Calculated properties

Calculations on LiSbS2 (space group R-3m) with QSGW with the vertex yield a QP energy gap at the vertex-corrected QSGW level of 1.56 eV and an Eg^dir (QSGW + vertex) of 1.61 eV.

With QSGW with the vertex, we obtain for tetragonal RbCsS (space group P4/nmm) a QP energy gap at the vertex-corrected QSGW level of 4.11 eV and an Eg^dir (QSGW + vertex) of 4.11 eV.

With QSGW with the vertex, we obtain for tetragonal lithium perchlorate (LiClO4) (space group I-42m) a QP energy gap at the vertex-corrected QSGW level of 10.77 eV and an Eg^dir (QSGW + vertex) of 11.46 eV.

With QSGW with the vertex, we obtain for half-Heusler LiMgP (space group F-43m) a QP energy gap at the vertex-corrected QSGW level of 2.76 eV and an Eg^dir (QSGW + vertex) of 3.74 eV. In experiments on it, the band gap is 2.43 eV (optical).